Li2NbF6 (P-31m) | GGA-PBE | volume 11 Å³/atom; vs measured: volume = 10.95 Å³/atom (diffraction)
SrRu₂GeSi (Fdd2, orthorhombic) | GGA-PBE | formation energy from the elements -0.6 eV per atom
RbTlNi₃S₄ (R3m, rhombohedral) | r2SCAN+rVV10 | volume 22 Å³/atom
Li2AlO2F (P-3m1) | the RPA on the volume (on PBEsol's orbitals) | equilibrium volume V_0 within the random phase approximation (RPA) 8.08 Å³/atom
Zr₂TiS₆ (P-31m, trigonal) | r2SCAN+rVV10 | volume 22 Å³/atom
ThUAs₂ (R-3m, rhombohedral) | r²SCAN | formation energy from the elements -1.4 eV per atom
rhombohedral perovskite lanthanum orthochromite | r2SCAN+U | maximal altermagnetic spin-splitting energy 0.14 eV | energy of the lowest non-altermagnetic order relative to the lowest altermagnetic order 19.1 meV per magnetic atom
Li₉Fe₅O₁₄ (P1, triclinic) | r2SCAN+U | volume 11 Å³/atom
Lu2NiGe3 (P6/mmm), compare: mixture | GGA-PBEsol | E_g (PBEsol) 0.00 eV
Li₃AgTe₂ (Pn-3m, cubic) | r2SCAN+rVV10 | formation energy from the elements -0.9 eV per atom
AgCu₂VSe₄ (P-42m, tetragonal) | HSE | calculated electronic band gap 1.6 eV
ZnHfN₂ (R-3m, rhombohedral) | r²SCAN | magnetization M 0.0 μB per atom